Computed values

compound; symmetry; case; observed; theory; remark; result
PtCoO₂ delafossite; -; under uniaxial strain of +3% in the [0001] direction; -; rSCAN; -; "DOS within ~0.2 eV of EF 0.231 states/eV per atom; Fermi velocity averaged over the Fermi surface 4.828 10⁵ m/s"
Nb₂MoSe₄Te₂; P6̄m2; -; -; rev-vdW-DF2; -; DOS within ~0.2 eV of EF 0.793 states/eV per atom
HfPt3Si4; Pm; on the lattice of HfNi3Si4; -; r2SCAN meta-GGA; -; DOS within ~0.2 eV of EF 0.254 states/eV per atom
1T-TiSe2; P-3m1; +1.5% uniaxial strain along [1-100]; -; r²SCAN+D3(BJ); -; "DOS within ~0.2 eV of EF 0.215 states/eV per atom; Fermi velocity averaged over the Fermi surface 3.040 10⁵ m/s; strain-induced change in total energy 1.685 meV per atom; axial stress under uniaxial loading (tensile positive) 1.646 GPa"
ordered Cd₀.₇₅Zn₀.₂₅; Fm3̄m; -; -; rMGGAC; -; "DOS within ~0.2 eV of EF 0.340 states/eV per atom; Fermi velocity averaged over the Fermi surface 15.01 10⁵ m/s"
indium(II) selenide (InSe); I4/mmm; -; -; r²SCAN+D3(BJ); -; DOS within ~0.2 eV of EF 0.058 states/eV per atom
UGeS; P4/nmm; -; ordered moment = 1.3 μB (ZrSiS type, for U); rVV10; -; "DOS within ~0.2 eV of EF 1.669 states/eV per atom; near-EF spin polarization 78.22 %; maximum spin magnetic moment on a single atom 2.105 μ_B"
titanium(IV) carbide (TiC); P6₃/mmc; -; -; WC; -; "DOS within ~0.2 eV of EF 0.259 states/eV per atom; Fermi velocity averaged over the Fermi surface 4.300 10⁵ m/s; total energy with respect to the NaCl-type structure 459.1 meV per atom"
Zn6CAs2; P-31m; at 10 GPa; -; r2SCAN meta-GGA; -; DOS within ~0.2 eV of EF 0.161 states/eV per atom
Sc2Ni6B; Fm-3m; +1.6% uniaxial strain along [110]; -; HSE06 hybrid DFT; -; "DOS within ~0.2 eV of EF 0.484 states/eV per atom; strain-induced change in total energy -2.954 meV per atom; axial stress under uniaxial loading (tensile positive) -1.272 GPa"
neodymium copper oxide (Nd₂CuO₄); I4/mmm; at p = 6 GPa; Nd2CuO4 (I4/mmm): ordered moment = 1.3 μB (for Nd, roughly, at 0.4 K, by neutron scattering, on a single crystal); PBEsol+SOC; -; "DOS within ~0.2 eV of EF 1.417 states/eV per atom; maximum spin magnetic moment on a single atom 2.654 μ_B; largest absolute orbital contribution to an atom's magnetic moment 2.094 μ_B"
Cr₈Al; C2/m; -; -; TM; -; DOS within ~0.2 eV of EF 0.723 states/eV per atom
Hf₂Zr₂NbN₅; R3̄m; -; -; r²SCAN+SOC; doubtful; DOS within ~0.2 eV of EF 0.366 states/eV per atom
Ti₂Nb₃Ru₅; P4/mmm; at p = 5 GPa; -; HSE06 hybrid DFT; -; DOS within ~0.2 eV of EF 0.670 states/eV per atom
Sc₂FeCo₃; R3̄m; -1.6% equibiaxial strain in (0001); -; DFT-LDA; -; "DOS within ~0.2 eV of EF 1.004 states/eV per atom; near-EF spin polarization -22.52 %; maximum spin magnetic moment on a single atom 1.288 μ_B"
CuNb; Pm-3m; -; -; DFT-LDA; -; "DOS within ~0.2 eV of EF 0.643 states/eV per atom; Fermi velocity averaged over the Fermi surface 4.342 10⁵ m/s"
Cr₂MoVN₄; P6̄m2; -2.25% equibiaxial strain in (0001); -; r2SCAN meta-GGA; -; "DOS within ~0.2 eV of EF 0.445 states/eV per atom; strain-induced change in total energy 20.75 meV per atom; mean in-plane stress σ∥ (positive = tensile) -17.84 GPa"
Nb₂Mn; P3̄m1; -; -; vdW-DF-C09; -; DOS within ~0.2 eV of EF 0.761 states/eV per atom
PbTe₃; P4/nmm; -; -; DFT (PBEsol); -; DOS within ~0.2 eV of EF 0.511 states/eV per atom
MgZrPd₂; Cmmm; +1.5% equibiaxial strain in (100); -; DFT (PBEsol); -; "DOS within ~0.2 eV of EF 0.638 states/eV per atom; strain-induced change in total energy 3.475 meV per atom; mean in-plane stress σ∥ (positive = tensile) 2.094 GPa"
Hg2ZnSe3; P-3m1; -; -; MGGAC; -; DOS within ~0.2 eV of EF 0.357 states/eV per atom
Sc₅Ga₄; C2/m; -; -; r²SCAN+SOC; -; DOS within ~0.2 eV of EF 0.638 states/eV per atom
MgGa₂; I4/mmm; -; -; DFT (PBEsol); -; "DOS within ~0.2 eV of EF 0.372 states/eV per atom; VRH shear modulus G 11.02 GPa; E_Hill 30.96 GPa; elastic stiffness c11 78.32 GPa; elastic stiffness c12 36.57 GPa; elastic stiffness c13 41.40 GPa"
YPtPO; P4/nmm; -; -; r2SCAN meta-GGA; -; DOS within ~0.2 eV of EF 0.328 states/eV per atom
nickel digermanide (NiGe₂); C2/m; under uniaxial strain of +3% in the [100] direction; -; MVS; -; DOS within ~0.2 eV of EF 0.322 states/eV per atom
Fe₇Ni₃; C2/m; +2% axial strain along [001] at fixed cross-section; -; HISS; doubtful: the cells may be in different spin or electronic states, so their differences needn't come from the stated change; "DOS within ~0.2 eV of EF 0.266 states/eV per atom; near-EF spin polarization -27.53 %; maximum spin magnetic moment on a single atom 3.259 μ_B"
Nb₂W₅; R3̄m; +2% biaxial strain parallel to (112̄0), zero out-of-plane strain; -; r2SCAN meta-GGA; -; "DOS within ~0.2 eV of EF 0.399 states/eV per atom; strain-induced change in total energy 23.72 meV per atom; mean in-plane stress σ∥ (positive = tensile) 11.24 GPa"
Hf₂NbGe₂; P4/mbm; -; -; r²SCAN+SOC; -; DOS within ~0.2 eV of EF 0.412 states/eV per atom
PdCuSn₄; P4/mmm; -; -; r²SCAN+SOC; -; DOS within ~0.2 eV of EF 0.350 states/eV per atom
ordered TaGa₀.₇₅Al₀.₂₅; Pmm2; under uniaxial strain of +0.5% in the [001] direction; -; DFT-LDA; -; DOS within ~0.2 eV of EF 0.243 states/eV per atom
HfRh6Sn; P4/mmm; -; -; DFT-LDA; -; DOS within ~0.2 eV of EF 0.907 states/eV per atom
VMnFeGa; F4̄3m; +3.6% axial strain along [111] at fixed cross-section; -; rVV10; -; "DOS within ~0.2 eV of EF 0.716 states/eV per atom; Fermi velocity averaged over the Fermi surface 1.788 10⁵ m/s; near-EF spin polarization -87.41 %; maximum spin magnetic moment on a single atom 0.925 μ_B; magnetocrystalline anisotropy energy (positive for an easy axis) 0.006 meV per atom; magnetocrystalline anisotropy energy density (positive for an easy axis) 0.074 MJ/m³"